Computed values

AlVSe2O8 (P2_1/c), temperature: 300 by r²SCAN+U+rVV10 -> r²SCAN+U Boltzmann transport lattice thermal conductivity κ_lat along [001] at 300 K 3.27 W/m-K
zircon ScVO4, temperature: 300 by r²SCAN+U -> r²SCAN+U Boltzmann transport lattice thermal conductivity κ_lat along [001] at 300 K 3.55 W/m-K
GaVO4 (Cmcm), temperature: 300 by r²SCAN+U -> r²SCAN+U Boltzmann transport lattice thermal conductivity κ_lat along [001] at 300 K 10.95 W/m-K
zircon-type TmVO4, temperature: 300 by r²SCAN+U -> r²SCAN+U Boltzmann transport lattice thermal conductivity κ_lat along [001] at 300 K 8.38 W/m-K
YVO4 (I41/amd), temperature: 300 by r²SCAN+U -> r²SCAN+U Boltzmann transport lattice thermal conductivity κ_lat along [001] at 300 K 11.54 W/m-K [measured: thermal conductivity 12.1 W/(m K) (along c, 295 K, quasi-one-dimensional flash method)]
MgZnNi3O8 (R3m), temperature: 300 by r²SCAN+U -> r²SCAN+U Boltzmann transport lattice thermal conductivity κ_lat along [001] at 300 K 16.66 W/m-K
KTi(HPO4)(PO4) (Pc), temperature: 300 by r²SCAN+U -> r²SCAN+U Boltzmann transport lattice thermal conductivity κ_lat along [001] at 300 K 1.35 W/m-K